Computed values

Calculations on Al1 Mo7 in P4/mmm, No. 123 with DFT-HSE06 yield an elastic stiffness c33 of 399.7 GPa, an elastic stiffness c44 of 111.3 GPa, an isotropic Poisson ratio (VRH) of 0.302, a longitudinal sound speed in the polycrystalline material of 6.582 km s⁻¹, a transverse elastic wave velocity in the polycrystal of 3.506 km s⁻¹ and a Debye temperature Θ<sub>D</sub> from the average sound velocity of 469.8 K. With DFT-PBEsol, we obtain for Al2 As1 In2 P3 in R3m, No. 160 (using the In<sub>2</sub>Ga<sub>2</sub>P<sub>3</sub>As cell parameters) a min. optical phonon freq. at Γ (imag. as negative) of 38.82 1/cm. With DFT-r2SCAN, we obtain for Ca3 In1 O1 in Pm-3m, No. 221 (at 2 GPa) an average volume per atom of 22 Å3/atom. With DFT-PBEsol, we obtain for Mg1 O6 Zn5 in C222, No. 21 (remark: without LO-TO splitting) a highest phonon wavenumber at q = 0 (without LO–TO splitting) of 565 1/cm. With DFT-PBEsol, we obtain for Na2TiCl6 in P-3m1 (remark: doubtful: two programs disagree under PBEsol) a signed birefringence (n<sub>ε</sub> − n<sub>ω</sub>) of -0.121. With DFT-HSE06, we obtain for SbGa3Se4TeS in Cm a mass per unit volume of 4.646 g/cc, an average nearest-neighbor distance of 2.418 Å, a unit-cell edge length a of 13.55 Å, a lattice parameter b of 3.953 Å, a c of 12.70 Å and an interaxial angle β in the conventional cell of 122.1 °. Calculations on Co1 F6 Ga1 in R-3, No. 148 with DFT-PBEsol yield a spin polarization near the Fermi level of -100 %, a Voigt–Reuss–Hill shear modulus of 39.38 GPa, a VRH-averaged elastic modulus E of 85.75 GPa, an elastic stiffness c11 of 74.79 GPa, an elastic stiffness c12 of -15.48 GPa and an elastic stiffness c13 of 30.51 GPa. With DFT-PBEsol, we obtain for Ba4 Br3 H4 I1 in I4mm, No. 107 an electron band mass of 0.50 m_e. Calculations on SiGe in P-6m2 (-0.5% biaxial strain in the (0001) plane) with DFT-r2SCAN yield a unit-cell edge length a of 3.886 Å, a c of 6.461 Å, a mass per unit volume of 3.959 g/cc, an average nearest-neighbor distance of 2.375 Å, a minimum first-shell coordination distance d<sub>min</sub> of Ge of 2.388 Å and a first-shell Ge bond distance (max.) of 2.464 Å. With DFT-PBEsol, we obtain for BeBiO3 in R3 (remark: doubtful) an ε(0) of 18. With r2SCAN+D3(BJ), we obtain for Cd1 Cu2 Hf1 Se2 Te2 in Fmm2, No. 42 (remark: doubtful) a hole effective mass (harmonic mean over directions) of 0.603 m_e. With DFT-PBEsol, we obtain for Na3H2F in P-3m1 a one-third of the trace of the high-frequency dielectric tensor of 2.708, a directionally averaged long-wavelength refractive index of 1.646 and a signed birefringence (n<sub>ε</sub> − n<sub>ω</sub>) of -0.055. With r2SCAN+D3(BJ), we obtain for In3 S2 Se2 in C2/m, No. 12 (under biaxial strain of -3% in the (001) plane) an average volume per atom of 23 Å3/atom. With evGW0@r2SCAN, we obtain for NaLiTeO4 in I-4 (+2.4% uniaxial strain along [110]) a calculated energy band gap of 6.8 eV. Calculations on Au1 In2 in Fm-3m, No. 225 (+0.75% uniaxial strain parallel to [110]) with revTPSS yield an average volume per atom of 23 Å3/atom. In experiments on unstrained Au1 In2 (Fm-3m), the volume is 22.91 Å³/atom (diffraction). Calculations on Sn2Ge5C in Cmm2 (+1.6% biaxial strain in the (100) plane) with GFN1-xTB (tight binding) yield an average volume per atom of 22 Å3/atom.